DFT results

Experiment gives Fe3Si (Fm-3m) a volume of 11.24 Å³/atom (diffraction). According to DFT (PBE), Fe3Si in Fm-3m has a volume per atom of 11.0 Å³/atom.
According to DFT (PBEsol), Ag3In3SnSb in Pmm2 (+2.4% uniaxial strain along [010], other dimensions held) (remark: doubtful) has a strain energy Es of 3.936 meV/atom.
At the EAM (force field) level, the Cu-Co-Pt-Ni compound CuCoPtNi in Pmmm shows a Hill shear modulus of 58.59 GPa, an aggregate Young's modulus Y (VRH) of 159.3 GPa, a Poisson's ratio (Voigt–Reuss–Hill average) of 0.359, a polycrystalline P-wave velocity of 4.473 km/s, a transverse acoustic velocity vT in polycrystalline form of 2.096 km/s and a Debye temperature derived from elastic moduli of 309.3 K.
At the DFT (PBE) level, Zr4ZnGeC2 in P-6m2 shows an electronic density of states near the Fermi level (within about 0.2 eV) of 0.565 states/eV per atom.
At the r2SCAN meta-GGA level, ordered Hf₀.₄Ti₀.₆C in R3̄m shows an electronic density of states near the Fermi level (within about 0.2 eV) of 0.132 states/eV per atom.
At the PBE+D3(BJ) level, AsBrW in P6̄m2 shows a ΔHf of 0.07 eV atom⁻¹.
At the DFT (PBEsol) level, lanthanum iridium phosphide (LaIrP) in I4₁md (-2.25% biaxial strain in the (110) plane) (remark: without LO-TO splitting) shows a highest optical phonon frequency at Γ of 366 cm^-1.
At the DFT (PBEsol) level, Hg₃STe₂ in P3̄m1 shows a mass density of 9.919 g/cm3, a mean nearest-neighbor separation of 2.880 Å, a length of lattice vector a of 4.115 Å, a c-axis lattice parameter of 10.15 Å and a mean bond length between the Hg site and its 6 nearest neighbours of 2.919 Å.
As measured, NiZn (Pm-3m) has a volume of 12.30 Å³/atom (diffraction). According to DFT (PBEsol), beta-NiZn in Pm3̄m has a volume per atom of 11.5 Å³/atom.
At the DFT-LDA level, vanadium germanide (VGe₃) in Pm3̄n (+1.5% uniaxial strain along [111]) (remark: doubtful) shows a DOS spin polarization near EF of -36.67 %.
At the vdW-DF level, La3BiAl2O9 in P4/mmm (remark: doubtful: it includes the strain energy of another functional's geometry) shows a ΔHf of -2.72 eV atom⁻¹.
According to rev-vdW-DF2, a 2D slab of ordered Hf₀.₇₅Ti₀.₂₅Se₂ (+1% uniaxial strain in its plane, at right angles to a shortest lattice vector) has an EA of 5.38 eV.
In the lab, unstrained SrTiO3 (I4/mcm) shows a volume of 11.84 Å³/atom (diffraction). At the DFT-LDA level, tetragonal strontium titanium oxide (-3% biaxial strain in the (001) plane) shows a volume per atom of 11.0 Å³/atom.
At the MACE-MPA-0 (machine-learned potential) level, ordered CdSe₀.₅Te₀.₅ in P4̄m2 shows a volume per atom of 33.3 Å³/atom.
At the DFT (PBEsol) level, Li6PAs in P-6m2 shows an electron effective mass m* of 0.29 mₑ.
Experimentally, unstrained FeNi (P4/mmm) has a volume of 11.49 Å³/atom (diffraction). At the DFT (PBEsol) level, L10 FeNi in P4/mmm (-3% uniaxial strain along [110]) shows a volume per atom of 10.7 Å³/atom.
According to DFT (PBEsol), ordered Sn₀.₅Ge₀.₅S₂ in I4̄ (+1.6% uniaxial strain along [100]) has an electron effective mass m* of 0.35 mₑ.
According to r2SCAN meta-GGA, barium tin hafnium oxide (BaSnHf₂O₆) in P4/mmm (remark: doubtful: it includes the strain energy of another functional's geometry) has a ΔHf of -3.18 eV atom⁻¹.
Experiment gives TiRh (P4/mmm) a = 4.173 Å (CuAu type). Experiment gives TiRh (phase not stated) a density of 8.31 g/cm³. According to DFT (PBE), TiRh in P4/mmm has a length of lattice vector a of 2.960 Å, a c-axis lattice parameter of 3.415 Å, a mass density of 8.369 g/cm3, a mean nearest-neighbor separation of 2.701 Å, a d_min(Ti–first shell) of 2.701 Å and a d_max from Ti to its first coordination shell of 2.960 Å.
According to r2SCAN meta-GGA, S₂SeZn₃ in P3m1 has a volume per atom of 20.6 Å³/atom.
At the DFT (PBEsol) level, manganese nickel phosphide (MnNiP) in P6̄2m (+0.8% biaxial strain in the (11-20) plane) shows a length of lattice vector a of 5.806 Å, a c-axis lattice parameter of 3.431 Å, a mass density of 7.248 g/cm3, a mean nearest-neighbor separation of 2.231 Å, a d_min(Mn–first shell) of 2.298 Å and a d_max from Mn to its first coordination shell of 2.664 Å.
According to rigid-ion Morse (force field), ZnSiO3 in C2/m (+3% uniaxial strain along [010]) (remark: doubtful: it relaxed to a cell whose proportions differ from the given one's by over 8%; without LO-TO splitting) has a highest optical phonon frequency at Γ of 947 cm^-1.
At the PBEsol+D3(BJ) level, gallium aluminum phosphide (Ga₅AlP₆) in C222 (+1.2% biaxial strain in the (001) plane) shows a mh* (harmonic average over directions) of 0.238 mₑ, a strain energy Es of 2.355 meV/atom and an average in-plane stress (σxx + σyy)/2 (tensile > 0) of 1.585 GPa.
In the lab, GaSb (P63mc) shows a band gap of 0.84 eV (nanostructure, monochromated valence EELS onset). According to DFT (PBE), wurtzite gallium(III) antimonide in P6₃mc (remark: doubtful: the gap is so narrow that the bands may be crossed or inverted) has a calculated smallest valence-to-conduction band gap at the same k-point of 0.069 eV.
According to r2SCAN+D3(BJ), LuOBiS2 in P4/nmm has a ΔHf of -1.94 eV atom⁻¹.
According to DFT-LDA, ordered Sn₀.₅Si₀.₅O₂ in Cmmm has a volume per atom of 9.6 Å³/atom.
According to r2SCAN meta-GGA, O₆SbSn₂Ta in Pmm2 (remark: doubtful: it includes the strain energy of another functional's geometry) has a ΔHf of -1.58 eV atom⁻¹.
According to MACE-MPA-0 (machine-learned potential), Sr7CaZr8O24 in Pm-3m has a ΔHf of -3.34 eV atom⁻¹.
According to DFT (PBE), ordered NiSi₀.₂₅Ge₀.₇₅ in Pm (+2% uniaxial strain along [010], other dimensions held) (remark: doubtful) has a strain energy Es of 2.836 meV/atom.
At the DFT (PBE) level, Cd₂OTe in P3m1 shows an electronic density of states near the Fermi level (within about 0.2 eV) of 0.254 states/eV per atom.
At the PET-OMat-S (machine-learned potential) level, strontium gold arsenide (SrAuAs) in P6₃/mmc (+3% biaxial strain in the (10-10) plane) (remark: without LO-TO splitting) shows a highest optical phonon frequency at Γ of 146 cm^-1.
At the r2SCAN meta-GGA level, a sheet of WSe2 shows an average two-dimensional elastic modulus E2D of 124.3 N/m.